DFT results

HfSTe (No. 186) by MACE-MPA-0 (machine-learned potential) (remark: doubtful: it includes the strain energy of another functional's geometry) → formation energy -1.02 eV/atom
rhombohedral RuLaSr2O6 (R-3, rhombohedral) by LDA → magnetic moment 0.30 μB/atom
MgCd2ZnO4 (Pm), +1% uniaxial strain along [001] by MACE-MPA-0 (machine-learned potential) → volume 14.4 Å³/atom
CoNiCu (No. 8), -3% uniaxial strain along [010], other dimensions held by EAM (force field) → energy relative to the unstrained cell 9.473 meV/atom, uniaxial stress, positive in tension -9.506 GPa
NiCo5Pd2 (P3m1), +1.5% biaxial strain in the (0001) plane by r2SCAN → calculated band gap 0.00 eV
InGaAlP3 (P3m1), +2% biaxial strain in the (0001) plane, other dimensions held by PBEsol (remark: doubtful) → static dielectric constant 13.1
ordered WSe<sub>0.75</sub>Te<sub>1.25</sub> (No. 6) by r2SCAN+D3(BJ) → shortest distance from W to its first shell of neighbours 2.528 Å, longest distance from W to its first shell of neighbours 2.842 Å
In<sub>2</sub>AlN<sub>3</sub> (No. 164) by GW (G0W0 from PBE) → calculated band gap 1.57 eV
PbF<sub>4</sub>, two-dimensional (2D) nanosheet by r2SCAN+SOC (remark: without LO-TO splitting) → highest zone-center phonon 652 cm-1
cubic SrTiO<sub>3</sub> (No. 221), at 3 GPa by PBEsol → volume 11.6 Å³/atom [lab value: SrTiO3 (Pm-3m) at ambient pressure: volume = 11.85 Å³/atom (diffraction)]
WV<sub>3</sub>Se<sub>4</sub>Te<sub>4</sub> (No. 156) by rVV10 → density 6.763 g/cm³, mean distance to the nearest neighbour 2.624 Å, lattice constant a 3.496 Å, lattice constant c 26.97 Å, mean distance from the V site to its 6 nearest neighbours 2.656 Å
Ga<sub>2</sub>Al<sub>2</sub>N<sub>3</sub>As (No. 6) by SCAN → density of states within about 0.2 eV of the Fermi level 0.014 states/eV per atom